{"compound": "K2Co2O3", "space_group": "C2/m", "method": "r2SCAN meta-GGA", "ρ_calc [g cm⁻³]": 3.37, "energy above the convex hull of competing phases [meV atom⁻¹]": 111, "energy of cohesion [eV/atom]": 4.07}
{"compound": "Ag2BeSnSe4", "space_group": "I-4", "system": "(102) surface", "method": "r2SCAN+rVV10", "surface energy per unit area [J/m^2]": 0.56}
{"compound": "AlO(NO3)", "space_group": "Cmcm", "method": "r2SCAN+rVV10", "formation energy [eV/atom]": -1.44}
{"compound": "cubic tin(IV) selenide (SnSe2)", "space_group": "Pa-3, cubic", "system": "(210) slab", "method": "r2SCAN+rVV10", "work function Φ [eV]": 4.88, "observed": "SnSe2 (1T (CdI2-type), P-3m1): work function 5.35 eV (film, (001) face, UPS)"}
{"compound": "tetragonal Ba1 O5 Zn4", "space_group": "I4/mcm, tetragonal", "method": "r2SCAN meta-GGA", "ρ_calc [g cm⁻³]": 5.18, "energy above the convex hull of competing phases [meV atom⁻¹]": 163, "energy of cohesion [eV/atom]": 3.94}
{"compound": "cubic lithium chloride (LiCl)", "space_group": "I-43d, cubic", "method": "r2SCAN+rVV10", "ρ_calc [g cm⁻³]": 1.79, "energy above the convex hull of competing phases [meV atom⁻¹]": 76, "energy of cohesion [eV/atom]": 3.52, "observed": "LiCl (Fm-3m): cohesive energy 689.66 kJ/mol (298 K); LiCl (rock salt, Fm-3m): density 2.073 g/cm³ (295 K, X-ray density)"}
{"compound": "monoclinic Sb2 Sn2 Zn1(20-1) surface", "space_group": "C2/m, monoclinic", "method": "r2SCAN+rVV10", "surface energy per unit area [J/m^2]": 0.54}
{"compound": "trigonal Cr6 Ge3 Sb2 Si1 Ti6", "space_group": "P31m, trigonal", "method": "r2SCAN meta-GGA", "total magnetic moment per atom [Bohr magnetons per atom]": 0.60}
{"compound": "cubic molybdenum trifluoride (MoF3)", "space_group": "Pm-3m, cubic", "system": "(210) slab", "method": "r2SCAN+U", "remark": "may be polar", "surface energy per unit area [J/m^2]": 1.06}
{"compound": "Fe4Rh2O9", "space_group": "P-3c1", "method": "r2SCAN meta-GGA", "total magnetic moment per atom [Bohr magnetons per atom]": 0.00}
{"compound": "WCu3", "space_group": "P1", "method": "r2SCAN meta-GGA", "formation energy [eV/atom]": 0.06}
{"compound": "PbPo", "space_group": "Fm-3m", "system": "(311) surface", "method": "r2SCAN+rVV10", "surface energy per unit area [J/m^2]": 0.44}